When the (001) facet of WSr₃O₆ in Cc, no. 9 is calculated with r2SCAN (remark: may be polar), the specific surface energy is 1.1 J m-2.

When HfNd₆₃ in Fm3̄m, no. 225 is calculated with r2SCAN, the ΔE_f is 0.0 eV/atom.

We ran RPBE on the (0001) facet of TlNa in P6₃/mmc, no. 194 (remark: relaxed again to a volume 13% larger than its try's) and found that its N adsorption energy (RPBE) is 2.25 eV.

When the (111) facet of L12 Cu₃Pd is calculated with PET-MAD, the adsorption energy of intact H₂ from a machine-learned potential, with geometries optimized by the same potential is -0.20 eV.

We ran r2SCANh on Zn₃CdSe₄ in P4̄3m, no. 215 and found that its calculated VBM–CBM gap is 2.2 eV. In the lab, Zn3CdSe4 (alloy, F-43m) shows a band gap of 2.46 eV (film, 15 K, photoluminescence).

When the (112) facet of RhNbSi in Pnma, no. 62 is calculated with r2SCAN+rVV10, the specific surface energy is 2.8 J m-2.

When delta-Sb₂Te is calculated with r2SCAN+rVV10, the crystal density is 6.46 g cm⁻³, the energy relative to competing phases is 6 meV atom⁻¹, the E_coh is 2.77 eV/atom and the total density of states (TDOS) at E_F is 0.05 per eV per atom.

We ran r2SCAN on the (221) facet of CsCl-type RhLu and found that its specific surface energy is 1.8 J m-2.